{"formula": "CsBrF2", "sg": "P4/mmm", "xc": "HSE", "static dielectric constant": 10.3}
{"formula": "rhombohedral potassium niobate", "sg": "R-3, No. 148", "xc": "HSE", "static dielectric constant": 11.7, "expt.": "KNbO3 (Amm2): static permittivity = 700 (293 K, approximate value)"}
{"formula": "Ruddlesden-Popper K3Zn2F7", "xc": "r²SCAN", "static dielectric constant": 7.5}
{"formula": "RuSeS", "sg": "P213", "xc": "r²SCAN", "static dielectric constant": 19.3}
{"formula": "rhombohedral Be1 C1 N2", "sg": "R3m, No. 160", "xc": "r²SCAN", "static dielectric constant": 6.9}
{"formula": "monoclinic N1 O6 Ta3", "sg": "Cc, No. 9", "xc": "r²SCAN", "static dielectric constant": 53.6}
{"formula": "monoclinic vanadium antimonate", "sg": "Cc, No. 9", "xc": "r2SCAN+rVV10", "static dielectric constant": 39.0}
{"formula": "tetragonal Cl1 O4 Pa1 Pb2", "sg": "P4/mmm, No. 123", "xc": "r²SCAN", "static dielectric constant": 29.4}
{"formula": "orthorhombic C1 N2 Pb3 S2", "sg": "Cmc21, No. 36", "xc": "r2SCAN+rVV10", "static dielectric constant": 61.6}
{"formula": "sodium chloride", "xc": "r2SCAN+rVV10", "static dielectric constant": 5.2, "expt.": "static permittivity = 5.9 (rocksalt, at 1 kHz)"}
{"formula": "Lu2SnTe4", "sg": "Fd-3m", "xc": "r2SCAN+rVV10", "static dielectric constant": 17.3}
{"formula": "rhombohedral F6 Mg1 Pb1", "sg": "R-3, No. 148", "xc": "r2SCAN+rVV10", "static dielectric constant": 6.2}
{"formula": "tetragonal O4 Pa1 Tl1", "sg": "P-4m2, No. 115", "xc": "GGA-PBEsol", "static dielectric constant": 55.1}
{"formula": "CaMg2SbN", "sg": "P4/mmm", "xc": "r²SCAN", "static dielectric constant": 46.6}
{"formula": "orthorhombic B3 Lu1 O6", "sg": "Ibam, No. 72", "xc": "r2SCAN+rVV10", "static dielectric constant": 8.1}
{"formula": "tetragonal Ba1 Ge1 Li2 Se4", "sg": "I-42m, No. 121", "xc": "r²SCAN", "static dielectric constant": 9.2}
{"formula": "rhombohedral rubidium tantalate", "sg": "R3m, No. 160", "xc": "r²SCAN", "static dielectric constant": 55.6, "expt.": "RbTaO3 (Pm-3m): static permittivity = 1500 (300 K, LCR meter)"}
{"formula": "cubic Li3 S4 V1", "sg": "P-43m, No. 215", "xc": "r²SCAN", "static dielectric constant": 4.0}
{"formula": "tetragonal Li1 Rb1 Se1", "sg": "P4/nmm, No. 129", "xc": "r2SCAN+rVV10", "static dielectric constant": 7.6}
{"formula": "NbO(PO4)", "sg": "P42/mbc", "xc": "r²SCAN", "static dielectric constant": 7.5}
{"formula": "rhombohedral Er1 O6 Sc3", "sg": "R3, No. 146", "xc": "r²SCAN", "static dielectric constant": 17.9}
{"formula": "orthorhombic vanadium dioxyfluoride", "sg": "Pna21, No. 33", "xc": "r2SCAN+rVV10", "static dielectric constant": 30.0}
{"formula": "tetragonal Cl4 K2 Sr1", "sg": "I-42d, No. 122", "xc": "r2SCAN+rVV10", "static dielectric constant": 7.6}
{"formula": "NaBiW2O8", "sg": "I-4", "xc": "r²SCAN", "static dielectric constant": 31.4, "expt.": "Na0.5Bi0.5WO4 (tetragonal scheelite, I41/a): static permittivity = 25.7 (ceramic, TE01delta dielectric resonator)"}